Computed values

Task: estimate the DFT (r2SCAN) result for InAgGeS4 (I-4).
Answer: elastic constant C44 20.91 GPa, Poisson's ratio (Hill average) 0.321, longitudinal speed of sound in a polycrystal 3.617 km/s, transverse speed of sound in a polycrystal 1.858 km/s and elastic Debye temperature 212.4 K

Task: estimate the DFT-PBEsol result for GaMgLiO3 (Imm2).
Answer: bulk modulus 148 GPa

Q: What does RPA@r2SCAN give for InPt3 (Cmmm)?
A: The energy of formation is -0.36 eV/atom.

Task: estimate the MACE-MPA-0 (machine-learned potential) result for NaSbS (P21/m).
Answer: bulk modulus 19 GPa

Task: estimate the DD-RSH-CAM result for PtSn2S3Se3 (Cm) (at 1 GPa).
Answer: calculated smallest direct gap 1.862 eV

Q: What does DFT (r2SCAN) give for MgSF (C2/m)?
A: The energy of formation is -2.30 eV/atom.

Task: estimate the r2SCAN+SOC result for Ga3SbN3As (P3m1).
Answer: energy of formation -0.32 eV/atom

Task: estimate the DFT-PBEsol result for ZrHfMg2N4 (P2/m).
Answer: energy of formation -1.57 eV/atom

Q: What does DFT-PBEsol give for IrSb (P63/mmc) (+2.4% uniaxial strain along [1-100])?
A: The lowest optical phonon at the zone centre (negative if imaginary) is 32.41 cm⁻¹.

Task: estimate the DFT (r2SCAN) result for SiN (Pnnm).
Answer: volume 12.5 Å³/atom

Q: What does rVV10 give for In2La2Se5S (Cm)?
A: The calculated smallest direct gap is 0.535 eV.

Task: estimate the SG4 result for Zr2MgGe (P4/mmm) (remark: without LO-TO splitting).
Answer: top optical phonon 320 cm-1

Q: What does hybrid DFT (HSE06) give for ZnTeO4 (P2/c) (at 12 GPa)?
A: The calculated smallest direct gap is 3.529 eV.

Task: estimate the AM05 result for CdCaSi (Cmcm).
Answer: volume 22.3 Å³/atom

Task: estimate the PET-OMAD-S+D3(BJ) (machine-learned potential) result for Mg2Ba3As4 (C2/m) (at 3 GPa) (remark: without LO-TO splitting).
Answer: top optical phonon 293 cm-1

Task: estimate the DFT (LDA) result for FeSi-type RuSi (P213) (-3% biaxial strain in the (111) plane).
Answer: volume 12.2 Å³/atom

Task: estimate the DFT (r2SCAN) result for TlLiMg2Se4 (Cm).
Answer: mean electron mass 0.16 m_e

Task: estimate the SevenNet-0 (machine-learned potential) result for CuAgBa2As2 (P-6m2).
Answer: energy of formation -0.79 eV/atom

Task: estimate the RS-DDH result for Mn2Fr2BrCl5 (Amm2) (+2.4% uniaxial strain along [100]) (remark: not the ground state).
Answer: largest spin moment on one atom 4.586 μB

Task: estimate the PBEsol+DMFT result for VNi (Pm-3m) (on the lattice of MoV).
Answer: largest lasting moment of a d shell in the paramagnet 1.630 μB, largest instantaneous moment of a d shell 2.479 μB and mass enhancement of the quasiparticles 2.671

Task: estimate the LMBJ result for InGaBaS4 (P4/nbm).
Answer: calculated band gap 3.52 eV

Q: What does PET-OMAD-S (machine-learned potential) give for CuTi3B4 (Pmmm)?
A: The bulk modulus is 196 GPa.

Task: estimate the PET-OMat-S (machine-learned potential) result for Fe3Rh2 (I4/mmm).
Answer: energy of formation -0.03 eV/atom

Task: estimate the DFT (r2SCAN) result for ZnHg2MgTeS3 (Cm).
Answer: mean electron mass 0.12 m_e

Q: What does DFT-PBEsol give for AuSr2Sb (Amm2)?
A: The elastic Debye temperature is 186.9 K.

Task: estimate the BLYP result for Ta3Nb (Immm) (at 8 GPa).
Answer: lowest optical phonon at the zone centre (negative if imaginary) 98.02 cm⁻¹

Q: What does DFT-PBEsol give for AlGa3N4 (I-42m) (-4.5% uniaxial strain along [001]) (remark: without LO-TO splitting)?
A: The top optical phonon is 712 cm-1.

Q: What does vdW-DF3-opt2 give for Al2Cu3Ir (Cmmm)?
A: The volume is 13.0 Å³/atom.

Task: estimate the DFT (r2SCAN) result for Sc4As3S (Cmmm).
Answer: lattice constant a 7.659 Å, lattice constant b 10.82 Å, lattice constant c 3.828 Å, density 4.571 g/cm³, mean distance to the nearest neighbour 2.704 Å and mean distance from Sc to its 6 nearest neighbours 2.707 Å

Task: estimate the rev-vdW-DF2 result for Ni2KSe2 (I4/mmm) (at 8 GPa).
Answer: volume 17.4 Å³/atom
Measurements on Ni2KSe2 (I4/mmm) at ambient pressure find a volume of 20.49 Å³/atom (diffraction).

Task: estimate the DFT (r2SCAN) result for CsI3 (R-3m) (remark: without LO-TO splitting).
Answer: top optical phonon 128 cm-1
Experimentally, CsI3 (Pnma) has a highest zone-centre phonon of 149 cm⁻¹ (far-IR spectroscopy).

Q: What does DFT-PBEsol give for PdNa2H6 (Fm-3m) (+1% uniaxial strain along [001])?
A: The volume is 10.6 Å³/atom.